Simulation summary

[HSE06@PBE] monoclinic GaAlAs₂ (010) surface in Cm, thickness t = 4.0 Å: CBM depth below vacuum = 3.41 eV
[r²SCAN] monoclinic InGaPAs (010) surface in Cm, thickness t = 4.1 Å: CBM depth below vacuum = 3.55 eV
[BLYP] orthorhombic BaCaSr₂Zr₄O₁₂ in Imm2 (remark: doubtful: it includes the strain energy of another functional's geometry): formation energy from the elements = -3.42 eV per atom
[MACE-MPA-0+D3(BJ) (machine-learned potential)] BiSb3Te6 in Pm, sheet, 2 layers: cleavage energy = 0.50 J/m²
[GGA-PBE] tetragonal Cu₃SbSe₄ in I-42m, point defect Si(Sb), on 1 of 4 sublattice sites: density of states N(E) averaged over approximately E_F ± 0.4 eV = 0.411 states/eV per atom
[r²SCAN] cubic Hf₄C₃N in Pm-3m: density of states N(E) averaged over approximately E_F ± 0.4 eV = 0.158 states/eV per atom, maximum phonon frequency at Γ (simulation cell) = 598.4 1/cm, alloy formation enthalpy from the Fm-3m parent compounds HfC and HfN = -66.22 meV atom⁻¹
[GGA-PBEsol] AlIn₅Te₃Se₃, free-standing 2D crystal (remark: doubtful): CBM depth below vacuum = 4.00 eV
[GGA-PBE] orthorhombic NbWS₄ in Pmma (remark: doubtful): density of states N(E) averaged over approximately E_F ± 0.4 eV = 0.431 states/eV per atom
[HSEsol] Al2SeS in P-6m2, I substituting for S, 1 in 18: calculated largest energy gap near the Fermi level = 1.466 eV, calculated ε(lowest unoccupied) − ε(highest occupied) = 0.104 eV, net spin magnetic moment per cell = 1 μB, maximum local spin moment = 0.011 μB
[GGA-PBEsol] In, thin (001)-oriented layer, thickness of about 14 Å, with substitution of the outermost In by Au: density of states N(E) averaged over approximately E_F ± 0.2 eV = 0.353 states/eV per atom
[r²SCAN] L12 Pt₃Fe (111) surface in Pm-3m, thickness t = 8.9 Å (remark: not the ground state; doubtful): density of states N(E) averaged over approximately E_F ± 0.2 eV = 0.821 states/eV per atom
[LAK] Hf6ZrSnO16 in Amm2: hole effective mass (harmonic mean over directions) = 1.528 mₑ
[mBJ] calcite-type InBO₃ in R-3c, point defect V(B)×, 40 atoms per supercell: calculated largest energy gap near the Fermi level = 1.439 eV, calculated ε(lowest unoccupied) − ε(highest occupied) = 1.272 eV; vs experiment: undoped InBO3 (calcite type, R-3c): band gap 5.3 eV (powder)
[GGA-PBE] hexagonal-diamond Ge in P63/mmc, (10-10) surface, 6.9 Å film, hydrogen-capped (remark: doubtful: it includes the strain energy of another functional's geometry): E_surf with the bulk solid and H₂ molecules as reference states = 0.320 J/m²
[HSE06@PBE] cubic CaSO₄ (110) surface in F-43m, thickness t = 12.0 Å: CBM depth below vacuum = 2.11 eV
[GGA-PBE] tetragonal In₃P₂Sb (100) surface in I-4m2, thickness t = 4.3 Å (remark: doubtful: it includes the strain energy of another functional's geometry): surface energy σ = 0.41 J/m²
[vdW-DF2] InGaPSb in Pmm2, Si substituting for Sb, 1 in 8: calculated ε(lowest unoccupied) − ε(highest occupied) = 0.000 eV
[GGA-PBEsol] Ba2ZrS4 in I4/mmm, (100) surface, 12.3 Å film: surface energy σ = 0.49 J/m²
[GGA-PBE] Al2PAs in R3m, Cd substituting for Al (next to 4 As), 1 in 16: lattice parameter along the a axis = 3.972 angstrom, lattice parameter c = 39.36 angstrom, doped-site bond distance d_avg, averaged over the 4 nearest neighbours = 2.607 angstrom, change in cell volume per atom = 1.179 %
[GGA-PBEsol] monoclinic In₃Ga₃Al₄Sb₁₀ in Pm: crystallographic density D_x = 5.101 g cm⁻³, mean nearest-neighbor separation = 2.680 angstrom, lattice parameter along the a axis = 7.655 angstrom, b lattice parameter = 4.438 angstrom, lattice parameter c = 18.19 angstrom, β (conventional cell) = 98.08 °
[r2SCAN+D3(BJ)] TiS3 in P21/m: volume per atom = 18.4 Å3/atom; vs experiment: volume 18.12 Å³/atom (293 K, diffraction)
[GGA-PBEsol] trigonal Cu₂ZrP₂ in P-3m1: volume per atom = 15.0 Å3/atom
[LDA] Pd, thin (111)-oriented layer, thickness of about 11 Å, with substitution of the outermost Pd by Co: WF = 5.11 eV
[PBE+D3(BJ)] monoclinic NbMoSe₄ in Cm, point defect Nb(Mo)×, 36 atoms per supercell: mean radial displacement of the defect's first coordination shell (positive outward) = 0.035 angstrom, largest host-atom relaxation distance = 0.079 angstrom